DFT results

We ran PW91 on hcp iron (under uniaxial strain of -1.5% in the [11-20] direction) (remark: doubtful) and found that its V/N is 10 Å3/atom. In experiments on unstrained Fe (Im-3m), the volume is 11.78 Å³/atom (298 K, diffraction).

When ZrMn4Al8 (I4/mmm) (at 8 GPa) is calculated with DFT (PBEsol), the V/N is 13 Å3/atom.

When GeSi7C8 (P3m1) is calculated with r2SCAN meta-GGA, the V/N is 11 Å3/atom.

We ran DFT (PBE) on Zn6SSe5 (C2/m) and found that its V/N is 19 Å3/atom.

We ran PET-MAD-S 1.6+D3(BJ) (machine-learned potential) on Hf4SSe6Te (Pm) (ε_biax = +2.4% in the (001) plane) and found that its V/N is 26 Å3/atom.

When Y4OsCo6Sn6 (Im-3m) is calculated with DFT (PBE), the V/N is 19 Å3/atom.

When MgGeN2 (magnesium germanium nitride) (P3m1) (external pressure of 6 GPa) is calculated with DFT (PBEsol), the V/N is 12 Å3/atom.

When vacancy-ordered double perovskite cesium hexachlorostannate is calculated with DFT (PBE), the V/N is 34 Å3/atom. In the lab, it shows a volume of 30.77 Å³/atom (diffraction).

When SnGe (F-43m) is calculated with DFT (PBEsol), the V/N is 29 Å3/atom.

We ran BLYP on AuAgZn2 (Fm-3m) and found that its V/N is 17 Å3/atom. When it is measured, the volume is 15.60 Å³/atom (diffraction).

We ran DFT (PBE) on KMgAs (P4/nmm) (ε_biax = -1.5% in the (100) plane) and found that its V/N is 27 Å3/atom.

We ran DFT (PBE) on AuCd (P-6m2) and found that its V/N is 20 Å3/atom. Measurements on AuCd (Pm-3m) find a volume of 18.30 Å³/atom (diffraction).

We ran MACE-MPA-0 (machine-learned potential) on α-boron suboxide (under uniaxial strain of -4.5% in the [0001] direction) and found that its V/N is 7 Å3/atom. In the lab, unstrained B6O (R-3m) shows a volume of 7.34 Å³/atom (diffraction).

We ran DFT (PBEsol) on TiTaCoAl3 (Amm2) (ε_biax = +0.75% in the (010) plane) and found that its V/N is 15 Å3/atom.

We ran PET-OMat-S (machine-learned potential) on Ru7Co (Amm2) (+0.5% uniaxial strain along [001]) and found that its V/N is 13 Å3/atom.

When SeS (selenium monosulfide) (P2) is calculated with PBE+D3(BJ), the V/N is 24 Å3/atom.

When tetragonal silver(II) oxide (ε_biax = +3% in the (100) plane) is calculated with PET-OMAD-S+D3(BJ) (machine-learned potential), the V/N is 13 Å3/atom. Experimentally, unstrained AgO (I41/a) has a volume of 13.31 Å³/atom (diffraction).

When Ga5P2As2Sb (Cm) (ε_biax = -1.5% in the (001) plane) is calculated with GFN1-xTB (tight binding), the V/N is 24 Å3/atom.

We ran DFT-LDA on InAg3Se2 (Pmmm) and found that its V/N is 24 Å3/atom.

When TaGe (F-43m) is calculated with DFT (PBE), the V/N is 25 Å3/atom.

When face-centered cubic tantalum is calculated with SCAN, the V/N is 18 Å3/atom. When Ta (P-421m) is measured, the volume is 18.41 Å³/atom (diffraction).

We ran r2SCAN meta-GGA on LaSc (P4/mmm) (ε_biax = +2% in the (001) plane) (remark: doubtful: it relaxed to a cell whose proportions differ from the given one's by over 8%) and found that its V/N is 31 Å3/atom.

We ran MACE-MPA-0 (machine-learned potential) on MnFe6Pt (P4/mmm) and found that its V/N is 12 Å3/atom.

When Pt2Si (I4/mmm) (+1% uniaxial strain along [001]) is calculated with DFT (PBE), the V/N is 16 Å3/atom. Experiment gives unstrained Pt2Si (I4/mmm) a volume of 15.49 Å³/atom (diffraction).

We ran LAK on linzhiite (iron disilicide) (under uniaxial strain of -1.5% in the [100] direction) and found that its V/N is 12 Å3/atom. When unstrained FeSi2 (P4/mmm) is measured, the volume is 12.47 Å³/atom (diffraction).

We ran CHGNet 0.3.0 (machine-learned potential) on Ba2BiTaO6 (P4/mmm) and found that its V/N is 16 Å3/atom.

When ZrSiGe2O8 (P-1) is calculated with MACE-MPA-0 (machine-learned potential), the V/N is 10 Å3/atom.

We ran SevenNet-l3i5 (machine-learned potential) on η-Cu2In (P63/mmc) and found that its V/N is 15 Å3/atom.

When cubic Laves phase Au2Pb is calculated with r2SCAN meta-GGA, the V/N is 22 Å3/atom. Measurements on it find a volume of 20.75 Å³/atom (diffraction).

We ran PET-OMat-S (machine-learned potential) on AuGa3 (Pm-3n) and found that its V/N is 19 Å3/atom.

When HfSnO4 (Cmmm) (ε_biax = +1.6% in the (001) plane) is calculated with CHGNet 0.3.0+D3(BJ) (machine-learned potential), the V/N is 13 Å3/atom.

When In2Ga3AlP6 (Cm) (under uniaxial strain of +1.5% in the [010] direction) is calculated with DFT (PBEsol), the V/N is 22 Å3/atom.